Within DFT (PBE), the (001) facet of rutile (titanium dioxide) (film thickness 4.5 Å) is found to have a calculated minimum direct band gap of 1.468 eV. Measurements on bulk TiO2 (rutile, P42/mnm) find a smallest direct gap of 3.2 eV. Within HSE06@PBE, the (010) facet of GaAlAs2 (No. 8) (film thickness 10.0 Å) is found to have a calculated minimum direct band gap of 2.272 eV. Within HSEsol, the (11-20) facet of Al4PAs2Sb (No. 160) (film thickness 4.1 Å) is found to have a calculated minimum direct band gap of 2.602 eV. The (100) facet of Mg5Se2Te3 (No. 12) (film thickness 9.2 Å) was studied in DFT (PBE), where its calculated minimum direct band gap equals 1.518 eV. Within HSE06@PBE, the (11-20) facet of lithium zinc antimonide (LiZnSb) (No. 186) (film thickness 4.3 Å) is found to have a calculated minimum direct band gap of 1.390 eV. Within DFT (PBEsol), the (100) facet of Ge2Si (No. 12) (17.8 Å slab, dangling bonds saturated with H) is found to have a calculated minimum direct band gap of 0.763 eV. The (010) facet of Sc2GaN3 (No. 71) (film thickness 8.9 Å) was studied in r2SCAN meta-GGA, where its calculated minimum direct band gap equals 1.424 eV. The (11-20) facet of yttrium orthoaluminate (YAlO3) (No. 167) (film thickness 8.0 Å) was studied in DFT (PBEsol), where its calculated minimum direct band gap equals 3.881 eV. Within PBE+D3(BJ), the (001) surface of TeO2 (P43212) (9.3 Å film) is found to have a calculated minimum direct band gap of 2.379 eV. In the lab, bulk TeO2 (alpha-TeO2 (paratellurite), P41212) shows a smallest direct gap of 3.79 eV (powder, diffuse reflectance spectroscopy). The (100) facet of tantalum arsenide (TaAs) (No. 109) (film thickness 6.9 Å) was studied in DFT (PBE) (remark: doubtful: the gap is so narrow that the bands may be crossed or inverted), where its calculated minimum direct band gap equals 0.050 eV. The (11-20) facet of trigonal magnesium bismuthide (film thickness 4.7 Å) was studied in HSE03, where its calculated minimum direct band gap equals 1.261 eV. CdHgS2 (No. 156) was studied in HSE06@PBE, where its calculated minimum direct band gap equals 1.050 eV.